Calculated properties

According to PET-OMat-S (machine-learned potential), EuPt in P63/mmc has an atomic volume of 26.0 Å^3/atom.
According to MACE-MPA-0 (machine-learned potential), tetragonal ordered Cd$_{0.2}$Zn$_{0.8}$O in I4/mmm has an elastic modulus C$_{44}$ of 63.93 GPa, a ν$_{VRH}$ of 0.345, a polycrystalline P-wave velocity of 5.740 km s⁻¹, an isotropic aggregate V$_{S}$ of 2.789 km s⁻¹ and a Debye temperature from elastic constants of 419.9 K.
At the LDA+SOC level, rock-salt neptunium monosulfide shows a calculated energy gap of 0.00 eV.
According to MGGAC, monoclinic PbTiAs$_{2}$O$_{8}$ in C2/m (+3% biaxial strain in the (010) plane) has a calculated energy gap of 3.23 eV.
According to r2SCAN, triclinic CsRbAs$_{2}$O$_{5}$ in P1 has a m$_{e}$* of 1.15 m_e.
At the v2-sregTM level, monoclinic sulfurous dichloride (SOCl$_{2}$) in P2$_{1}$/m shows a calculated minimum direct band gap of 3.737 eV.
According to r2SCAN, rhombohedral ordered Sn$_{1.5}$Ge$_{0.5}$Pb$_{5}$ in R3m has a crystallographic density D$_{x}$ of 7.583 g/cm^3, an average nearest-neighbour interatomic distance of 2.904 Å, an a-axis length of 4.788 Å, a c lattice constant of 82.73 Å and an average Pb-site bond length (4 nearest neighbors) of 2.958 Å.
At the r2SCAN level, rhombohedral Rb$_{3}$VSeTe$_{3}$ in R3m shows a calculated energy gap of 0.96 eV.
According to rVV10, Kr in P63/mmc (-1% uniaxial strain along [1-100]) has a m$_{e}$* of 0.42 m_e. When unstrained Kr (solid, Fm-3m) is measured, the electron mass is 0.5 m_e (from Wannier series of methyl iodide impurity, impurity absorption spectra).
According to PBEsol, tetragonal ordered Hf$_{0.5}$Ti$_{2.5}$Sn$_{2}$ in P4/m has an electronic density of states near the Fermi level (within about 0.2 eV) of 0.918 states/eV per atom.
According to TASK, cubic intermetallic TiMnPtTl in F$\bar{4}$3m (remark: doubtful) has a net magnetic moment μ of 0.71 μB per atom.
At the PBEsol level, tetragonal intermetallic Pd$_{3}$FePt$_{4}$ in P4/mmm shows a net magnetic moment μ of 0.46 μB per atom.
At the HSE06 level, GaAl4N5 in I4/m (-4.5% uniaxial strain along [100], other dimensions held) shows a m$_{e}$* of 0.39 m_e.
At the r2SCAN+D3(BJ) level, trigonal YCuP$_{2}$Se$_{6}$ in P$\bar{3}$1c shows a formation energy per atom of -0.64 eV per atom.
At the AM05 level, tetragonal LaNiNb$_{2}$O$_{7}$F in P4/mmm shows a net magnetic moment μ of 0.17 μB per atom.
At the SevenNet-0 (machine-learned potential) level, BaIn2O4 in P21/m (+0.8% biaxial strain in the (100) plane) shows an atomic volume of 16.5 Å^3/atom. Measurements on unstrained BaIn2O4 (P21/c) find a volume of 14.68 Å³/atom (diffraction).
At the AM05+U level, YNiO2 in P4/mmm (on the lattice of LaNiO2) shows an electronic density of states near the Fermi level (within about 0.2 eV) of 0.336 states/eV per atom and a ⟨v$_{F}$⟩ of 4.712 10⁵ m/s.
According to LDA, orthorhombic GaAlNBi in Pmn2$_{1}$ (+2.4% biaxial strain in the (010) plane) has an electronic density of states near the Fermi level (within about 0.2 eV) of 0.307 states/eV per atom.
At the PBEsol level, Hg2Sn2S3Te in Cm shows a reflectance (589 nm) of 47.38 %, a refractive index at 589 nm of 3.726, an optical extinction coefficient at a wavelength of 589 nm of 2.447, a refractive index at 193 nm of 1.174 and an optical extinction coefficient at a wavelength of 193 nm of 1.769.
According to r2SCAN, HfAuGa in P-62m (on the lattice of HfRhGa) has a bulk modulus of 209 GPa.
According to PBEsol+SOC, CoAg3Au3In5 in P3m1 has an electronic density of states near the Fermi level (within about 0.4 eV) of 0.632 states/eV per atom, a highest spin moment of any atom of 1.725 μB and a maximum magnitude of the site-projected orbital moment of 0.277 μB.
At the LDA level, tetragonal HfZrGe$_{2}$O$_{8}$ in P$\bar{4}$2m shows a calculated minimum direct band gap of 1.155 eV.
According to r2SCAN+rVV10, monoclinic barium strontium cadmium oxide BaSr$_{2}$Cd$_{3}$O$_{6}$ in C2 has a m$_{e}$* of 0.38 m_e.
At the HSE06 level, rhombohedral ZnAl$_{4}$As$_{4}$Te in R3m (on the lattice of ZnAl4As4Se) shows an average nearest-neighbour interatomic distance of 2.441 Å and an average Te-site bond length (4 nearest neighbors) of 2.579 Å.
At the PBEsol level, monoclinic Na$_{2}$FeGeS$_{4}$ in C2 (spins up-up-down) shows a net magnetic moment μ of 0.17 μB per atom.
According to mBEEF, tetragonal lanthanum manganese platinum germanide LaMnPtGe$_{2}$ in I$\bar{4}$m2 (-3% biaxial strain in the (001) plane, other dimensions held) has a net magnetic moment μ of 0.00 μB per atom.
According to AM05, tetragonal intermetallic MgPd$_{6}$In in P4/mmm has an electronic density of states near the Fermi level (within about 0.2 eV) of 1.000 states/eV per atom.
At the LDA level, tetragonal intermetallic Sc$_{4}$CoCu$_{3}$ in P4/mmm shows an atomic volume of 15.4 Å^3/atom.
At the LAK level, BaBi2In2O7 in R32 shows a calculated minimum direct band gap of 3.481 eV.
According to rVV10, rhombohedral Sn$_{4}$Te$_{3}$SeH$_{4}$I$_{4}$ in R3m has a lowest zone-centre optic mode frequency (negative when imaginary) of -101.2 cm-1.
According to SG4, tetragonal intermetallic Ti$_{2}$Ta$_{5}$ in I4/mmm (-3.6% biaxial strain in the (100) plane) has an electronic density of states near the Fermi level (within about 0.2 eV) of 1.620 states/eV per atom, a ΔE vs. the undeformed cell of 27.86 meV per atom and an average of the two in-plane principal stresses (tension taken as positive) of -6.226 GPa.
At the SCAN level, SnS2 in P21/c shows a calculated minimum direct band gap of 2.338 eV. When SnS2 (CdI2 type, P-3m1) is measured, the smallest direct gap is 2.88 eV (single crystal, forbidden direct transitions, optical absorption).